| Compound | Symmetry | Case | observed | Theory | Remark | Atomic volume [Å^3/atom] |
|---|---|---|---|---|---|---|
| orthorhombic Ti2NbN3 | Immm | +1.5% (001) biaxial strain | - | r²SCAN | - | 10.1 |
| CoPd2NiGe4 | Pm | - | - | MACE-MPA-0 (machine-learned potential) | - | 14.9 |
| D022 MoAl3 | - | uniaxially strained by -0.8% along [110] | unstrained MoAl3 (Cm): volume = 15.11 Å³/atom (diffraction) | r²SCAN | - | 14.8 |
| epsilon-Co | P4_132 | - | Co (Fm-3m): volume = 11.17 Å³/atom (diffraction) | MEAM (force field) | - | 11.3 |
| orthorhombic Pb3Zr2TiO9 | Amm2 | P = 6 GPa | - | r²SCAN | - | 13.4 |
| trigonal HfZr3Nb2N6 | P3m1 | -0.5% (0001) biaxial strain | - | PET-OMat-S (machine-learned potential) | - | 11.6 |
| trigonal TiO2 | P3_221 | - | TiO2 (P42/mnm): volume = 10.39 Å³/atom (diffraction) | GGA-PBE | - | 17.3 |
| cubic KLaHf2O6 | Fm-3m | P = 6 GPa | - | GGA-PBE | - | 13.6 |
| orthorhombic In2TeP | Imma | - | - | r2SCAN+D3(BJ) | - | 26.8 |
| Zr2CN | Pmmm | - | - | SevenNet-0 (machine-learned potential) | - | 12.8 |
| monoclinic MgTiO3 | C2/m | - | MgTiO3 (R-3): volume = 10.25 Å³/atom (diffraction) | MACE-MPA-0+D3(BJ) (machine-learned potential) | - | 10.6 |
| trigonal LaScO3 | P3m1 | - | LaScO3 (Pnma): volume = 13.31 Å³/atom (diffraction) | GGA-PBEsol | - | 13.6 |
| trigonal InAl2N3 | P3m1 | -4.5% (0001) biaxial strain | - | GGA-PBEsol | - | 11.2 |
| monoclinic Na5InSe2S2 | P2_1 | - | - | GGA-PBEsol | - | 24.5 |
| monoclinic Ge3Si3N8 | Cc | +3% (001) biaxial strain | - | GGA-PBEsol | - | 12.0 |
| rhombohedral ZnAl | R-3m | - | - | PET-MAD-S 1.6 (machine-learned potential) | - | 15.2 |
| luzonite-type In3GaAs4 | P-43m | - | - | GGA-PBE | - | 28.1 |
| CsCl-type LuHg | - | - | volume = 23.46 Å³/atom (diffraction) | MACE-MPA-0 (machine-learned potential) | - | 24.2 |
| tetragonal Sr2TiSnO6 | P4/mmm | P = 4 GPa | - | LDA | - | 12.0 |
| hexagonal TiSiC2 | P6_3mc | -2% (0001) biaxial strain | - | PET-MAD-S 1.6 (machine-learned potential) | - | 11.5 |
| monoclinic MoV3O8 | C2/m | -1.5% (001) biaxial strain | - | GGA-PBEsol | doubtful | 9.8 |
| rhombohedral PbSi4CGe4 | R3m | - | - | GGA-PBE | - | 21.3 |
| monoclinic Sc2InN3 | C2/m | - | - | GGA-PBEsol | - | 11.6 |
| monoclinic AlTaN2O | C2/m | - | - | GGA-PBEsol | - | 11.8 |